orthorhombic CuAl3PN5(061) surface (space group #20) by r2SCAN meta-GGA (remark: may be polar) => surface energy σ 2.5 J m-2
cubic ScFeRh2(110) surface (space group #225) by r2SCAN meta-GGA => surface energy σ 1.8 J m-2
orthorhombic Pd15Se2 (space group #51) by r2SCAN meta-GGA (remark: the magnetic order is undecided) => net magnetic moment μ 0.2 μ_B/atom
orthorhombic ThRh (space group #63) by r2SCAN meta-GGA => bulk modulus B 119 GPa
Zr2IrAl3 (space group R-3m), (11-23) surface by r2SCAN meta-GGA => surface energy σ 2.0 J m-2
TcBr3 (space group Pmmn) by r2SCAN+rVV10 => volume 27 Å3/atom; vs expt.: volume 26.39 Å³/atom (149 K, diffraction)
triclinic Bi2GeTeO8 (space group #2) by HSE06 hybrid DFT => calculated band gap 4.1 eV
triclinic Mg2Be6Te3Se5 (space group #1) by HSE06 with spin-orbit coupling where it matters, averaged at 300 K, over all directions => direction-averaged hole mass from HSE06 0.63 m0
Ba8Zn4TaW3O24 (space group Pm-3m) by r2SCAN meta-GGA => crystallographic density D_x 7.63 g/cm³, ΔE vs. competing phases 20 meV/atom, E_coh per atom 5.75 eV per atom, total density of states (TDOS) at E_F 0.33 per eV per atom
rhombohedral Tl2Pb2O3 (space group #166) by HSE06 hybrid DFT => calculated minimum vertical gap between the valence and conduction bands 0.43 eV
tetragonal SrCa3Lu8O16 (space group #115) by r2SCAN meta-GGA => volume 15 Å3/atom
triclinic Pr6OsBr10(001) surface (space group #2) by band alignment (HSE06, as a correction to r2SCAN+rVV10) (remark: 4f levels left out) => minimum band offset relative to GaAs (HSE06) -1.04 eV, E_v(GaAs) − E_v (HSE06, lowest-energy facet) -1.04 eV, HSE06 conduction band offset relative to GaAs for the most stable surface 0.07 eV